{"formula": "Ag2Nb3S6Te", "sg": "Amm2, orthorhombic", "xc": "r2SCAN+rVV10", "volume [Å³ per atom]": 19.6}
{"formula": "LaNi2Si2", "sg": "I4/mmm, tetragonal", "case": "at 3 gigapascals", "xc": "MACE-MPA-0 (machine-learned potential)", "volume [Å³ per atom]": 16.1}
{"formula": "LuAuSn", "sg": "F-43m", "xc": "DFT-r2SCAN", "volume [Å³ per atom]": 24.0, "experimental value": "volume = 23.58 Å³/atom (diffraction)"}
{"formula": "ordered Hf0.25Zr0.25Ti0.5O2", "sg": "C222, orthorhombic", "case": "[010] axis strained uniaxially by -1%", "xc": "PET-OMat-S (machine-learned potential)", "volume [Å³ per atom]": 13.0}
{"formula": "ZnAl", "sg": "R-3m", "case": "+3% biaxial strain in the (0001) plane", "xc": "LAK", "volume [Å³ per atom]": 16.2}
{"formula": "ordered Hg0.5Zn0.5Se", "sg": "P63mc, hexagonal", "xc": "PET-MAD-S 1.6 (machine-learned potential)", "volume [Å³ per atom]": 26.1}
{"formula": "ZnSbPO", "sg": "P4/nmm, tetragonal", "case": "at 3 gigapascals", "xc": "DFT-PBEsol", "volume [Å³ per atom]": 15.2}
{"formula": "Ta4C", "sg": "Pm-3m, cubic", "xc": "DFT-PBE", "volume [Å³ per atom]": 16.2}
{"formula": "ZrGeSiO6", "sg": "P2, monoclinic", "case": "at 5 gigapascals", "xc": "rigid-ion Morse (force field)", "volume [Å³ per atom]": 18.1}
{"formula": "HfNbIr2O8", "sg": "C2/m, monoclinic", "case": "[001] axis strained uniaxially by -1%", "xc": "SevenNet-0 (machine-learned potential)", "volume [Å³ per atom]": 11.8}
{"formula": "1T-NbTe2", "sg": "P-3m1, trigonal", "xc": "optB88-vdW", "volume [Å³ per atom]": 28.3, "experimental value": "NbTe2 (C2/m): volume = 26.20 Å³/atom (diffraction)"}
{"formula": "Zr2Nb3C2N3", "sg": "I4mm", "xc": "MACE-MPA-0 (machine-learned potential)", "volume [Å³ per atom]": 11.7}